DFT results

Ba2PbNbO6 (space group P4/mmm) by r²SCAN => electronic density of states near the Fermi level (within about 0.2 eV) 0.053 states/eV per atom
trigonal GaScCu2O4 (space group P-3m1) by WC => volume 11.7 Å³ per atom
monoclinic InAuCl4 (space group C2/m), at 1 GPa by GW (G0W0 from PBE) => theoretical energy gap 2.36 eV
tetragonal ordered SnZnSe1.5Te0.5 (space group P4/mmm) by LDA => electronic density of states near the Fermi level (within about 0.2 eV) 0.242 states/eV per atom, Voigt–Reuss–Hill shear modulus 31.75 GPa, Young's modulus (Voigt–Reuss–Hill average) 82.14 GPa, elastic stiffness constant C11 141.7 GPa, elastic stiffness constant C12 37.66 GPa, elastic stiffness constant C13 27.25 GPa
orthorhombic Pb2AsTaO6 (space group Amm2) by PBEsol => E_f -1.71 eV atom⁻¹
orthorhombic manganese disulphide (space group Pnma), (001)-plane biaxial strain: +0.8% by PET-OMat-S (machine-learned potential) (remark: doubtful: it relaxed to a cell whose proportions differ from the given one's by over 8%) => strain energy per atom 0.943 meV/atom, mean in-plane stress σ∥ (positive = tensile) 1.067 GPa
Ga4SeTe5 (space group Cm) by r²SCAN (remark: doubtful) => electronic density of states near the Fermi level (within about 0.2 eV) 0.250 states/eV per atom
rhombohedral bismuth chromite (space group R32), uniaxially strained by -3% along [0001], zero transverse strain by PBE => maximum local spin moment 3.007 μ_B; vs experiment: unstrained BiCrO3 (C2/c): ordered moment = 2.55 μB (for Cr, by neutron diffraction)